Computed values

Crystal; Space group; Case; Functional; Remark; Result; measured
HfTaV₂O₈; C2/m; -; DFT-r2SCAN; -; "density of states within about 0.4 eV of the Fermi level 0.296 states/eV per atom; spin polarisation near the Fermi level 100 %; largest spin moment on one atom 1.477 μB"; -
Cu₄ZnCdSn₂S₈; C2; ε_biax = -1% in the (001) plane; DFT-HSE06; -; "lattice constant a 7.694 Å; lattice constant b 10.93 Å; lattice constant c 7.845 Å; density 4.660 g/cm³; mean distance to the nearest neighbour 2.345 Å; shortest distance from Sn to its first shell of neighbours 2.399 Å"; -
NbWMo₂Rh₂; Imm2; -; DFT-PBEsol; without LO-TO splitting; top optical phonon 335 cm-1; -
ZnInGaSe3Te; P1; -1.2% uniaxial strain along [100]; DFT-HSE06; -; "lattice constant a 5.818 Å; lattice constant b 5.902 Å; lattice constant c 6.917 Å; density 5.242 g/cm³; mean distance to the nearest neighbour 2.488 Å; shortest distance from Se to its first shell of neighbours 2.425 Å"; -
Ti8SiC3; R-3m; -; PET-OMat-S (machine-learned potential); -; "shear modulus (Hill average) 41.10 GPa; Young's modulus (Hill average) 107.5 GPa; elastic constant C11 220.5 GPa; elastic constant C12 77.74 GPa; elastic constant C13 33.80 GPa; elastic constant C33 141.5 GPa"; -
Cd6BeS3Te4; R3m; -; DFT-HSE06; -; theoretical band gap 0.9 eV; -
Pt3AgCu4; Pmm2; -2% uniaxial strain along [010]; PET-MAD-S 1.6 (machine-learned potential); -; "energy relative to the unstrained cell 1.304 meV/atom; uniaxial stress, positive in tension -1.472 GPa"; -
CdSnZn₂Te₄; C2; -; DFT-PBEsol; -; theoretical band gap 0.3 eV; -
alpha-Bi₂SeO₅; Aem2; +4.5% biaxial strain parallel to (010), zero out-of-plane strain; DFT-r2SCAN; -; theoretical band gap 3.5 eV; -
TiTe3; P4/mmm; on the lattice of SnTe3; SCAN+rVV10; -; "density of states within about 0.2 eV of the Fermi level 0.506 states/eV per atom; spin polarisation near the Fermi level 45.60 %; largest spin moment on one atom 1.684 μB"; -
Li₃NbS₂Se₂; Cmm2; -; PET-OMat-S (machine-learned potential); -; lowest optical phonon at the zone centre (negative if imaginary) 61.99 cm⁻¹; -
Pd5Ag; C2/m; -1% biaxial strain in the (001) plane; HISS; -; theoretical band gap 0.0 eV; -
MgVF6; Fm-3m; -; LDA+U; -; "density of states within about 0.2 eV of the Fermi level 0.857 states/eV per atom; spin polarisation near the Fermi level 100 %; largest spin moment on one atom 1.079 μB"; -
CaAlBSnO₆; R3; -; r²SCANh; -; theoretical band gap 4.6 eV; -
Ta3Nb4; I4/mmm; -; MVS; -; density of states within about 0.2 eV of the Fermi level 1.327 states/eV per atom; -
ZrRu₆Si₅; Cmmm; -; HSE03; -; volume 13 Å³/atom; -
Cd₄TaNbO₉; P3c1; -; DFT-HSE06; -; theoretical band gap 3.9 eV; -
Zr2Hf2S7Se; Cm; -; MACE-MPA-0 (machine-learned potential); -; "shear modulus (Hill average) 23.67 GPa; Young's modulus (Hill average) 58.57 GPa; Poisson's ratio (Hill average) 0.237; longitudinal speed of sound in a polycrystal 3.773 km/s; transverse speed of sound in a polycrystal 2.214 km/s; elastic Debye temperature 252.8 K"; -
CsLuCdTe₃; Cmcm; -; optB88-vdW; -; theoretical band gap 1.5 eV; -
C4H4Cl2; P-1; at 6 GPa; HSE06+D3; -; "longest distance from H to its first shell of neighbours 1.080 Å; change in volume -26.39 %"; -
Ca₄Ni₄Al; C2/m; ε_biax = +1.5% in the (010) plane; r²SCAN+rVV10; doubtful; density of states within about 0.2 eV of the Fermi level 0.497 states/eV per atom; -
MnFe2Si; P42/mmc; -; DFT-PBEsol; -; net moment 0.7 μB/atom; MnFe2Si (Fm-3m): saturation moment per atom 0.4625 μB (2 K, spontaneous magnetization)
V₂WC₂; Cmc2₁; -; DFT (LDA); doubtful: it includes the strain energy of another functional's geometry; energy of formation -0.4 eV/atom; -
Ti₂Mo₅; I4/mmm; -; DFT-PBEsol; -; bulk modulus 221 GPa; -